Calculated properties

V3O5(OH) (Cm, #8) / HSE06 / cell volume per atom: 9.2 Å^3/atom
CsLa3O4F2 (P-3m1, #164) / HSE06 / computed smallest direct gap: 4.78 eV / crystal density: 5.78 g/cm3 / ΔE vs. competing phases: 63 meV/atom
Th3SbN3F3 (R3m, #160) / r2SCAN+rVV10 / E_f: -2.81 eV/atom
Ni4Be2Al3 (I4/mmm, #139) / PBE / cell volume per atom: 11.0 Å^3/atom
Dy2O2S (P-3m1) / HSE06 (remark: 4f levels left out) / computed VBM–CBM gap: 4.10 eV
kyanite (Al2SiO5) (P-1) / r2SCAN0 / computed VBM–CBM gap: 9.26 eV [expt.: band gap = 9.4 eV (kyanite, 300 K, normal-incidence specular reflectance)]
Ba3Tm2O6 (C2/m, #12) / HSE06 / E_f: -3.08 eV/atom
LaIrPtSi2 (I4mm, #107) / r2SCAN / net magnetization: 0.00 Bohr magnetons per atom
Li4CrTiO6 (C2, #5) / r2SCAN / E_f: -2.56 eV/atom
beta-bismuth(III) oxide / r2SCAN+rVV10 / crystal density: 9.25 g/cm3 / ΔE vs. competing phases: 13 meV/atom / cohesive energy per atom: 4.06 eV/atom [expt.: density = 9.14 g/cm³ (β, tetragonal); Bi2O3 (P21/c): cohesive energy = 3.61 eV per atom (heats of formation)]
RbNaTe2 (P6_3/mmc, #194) / r2SCAN+rVV10 / crystal density: 3.76 g/cm3 / ΔE vs. competing phases: 80 meV/atom / cohesive energy per atom: 2.62 eV/atom
Li4CO4 (Cmcm, #63) / r2SCAN / crystal density: 2.47 g/cm3 / ΔE vs. competing phases: 141 meV/atom / cohesive energy per atom: 4.68 eV/atom
Sc3Ni4Si4 (Immm, #71) / PBEsol / net magnetization: 0.00 Bohr magnetons per atom
Fe2Cr3O12 (R32, #155) / r2SCAN+U / cell volume per atom: 15.6 Å^3/atom
BaAgFe4O8 (C2/m, #12) / r2SCAN+U / computed smallest direct gap: 1.04 eV
Ba2NiTeO6 (R-3m, #166), bands: r2scan / constrained RPA (on r2SCAN's bands without spin) / cRPA Hubbard U for the frontier d bands: 3.8 eV / constrained-RPA Hund's rule coupling in the frontier d manifold: 0.53 eV / U/W (cRPA, frontier d bands): 3.87 / energy needed to transfer an electron from one ion to another, normalized by its orbitals' broadening from hopping: 3.74
LiBa4AsSe3 (P3m1) / HSE06 / computed smallest direct gap: 2.19 eV
sodium nickel oxide (NaNiO2) (Pna2_1, #33) / r2SCAN+U / highest magnetic moment on any atom: 1.84 μB / magnetisation μ_0M: 0.00 T / magnetic energy difference ΔE = E_other − E_FM (lowest-energy other order): -140.5 meV per magnetic atom [expt.: NaNiO2 (monoclinic Jahn-Teller distorted layered structure, C2/m): ordered moment = 1 μB (powder, for Ni, neutron diffraction)]
CuCdI3 (P-3m1, #164) / HSE06 / computed VBM–CBM gap: 1.09 eV
Li2Ga (Cmcm, #63) / r2SCAN / cell volume per atom: 15.3 Å^3/atom [expt.: volume = 15.83 Å³/atom (diffraction)]
TiPtBe (Pnma, #62) / r2SCAN / computed VBM–CBM gap: 0.00 eV
ScTiBN (Cmcm, #63) / r2SCAN / E_f: -1.52 eV/atom
LaBS3 (P2_1, #4) / r2SCANh / E_f: -1.56 eV/atom
Rb2VRh3As4 (Cmme, #67) / PBEsol (remark: the magnetic order is undecided) / net magnetization: 0.00 Bohr magnetons per atom
LiYb2In3 (P3m1) / r2SCAN / crystal density: 7.55 g/cm3 / cohesive energy per atom: 2.60 eV/atom / N(E_F): 0.97 per eV per atom
NaSrBr3 (R-3) / HSE06 / computed VBM–CBM gap: 5.68 eV
Ra2SrBi2 (P-3m1, #164) / HSE06 / computed VBM–CBM gap: 0.34 eV
tribarium silicate (Ba3SiO5) (I4/mcm, #140) / QSGW / smallest direct gap from quasiparticle self-consistent GW: 7.21 eV
vanadium tetrafluoride (VF4) (P2_1/c, #14) / r2SCAN+U+rVV10 / E_f: -2.98 eV/atom [expt.: formation enthalpy = -335.4 kcal/mol (298 K)]
Ti2Ni2GeSi (Pmc2_1, #26) / r2SCAN / crystal density: 6.51 g/cm3 / ΔE vs. competing phases: 23 meV/atom / cohesive energy per atom: 5.32 eV/atom / N(E_F): 0.12 per eV per atom
Cs4Na2Ir2O9 (Fmmm) / r2SCAN / net magnetization: 0.06 Bohr magnetons per atom
K2LiAgF6 (Fm-3m, #225) / r2SCAN / net magnetization: 0.00 Bohr magnetons per atom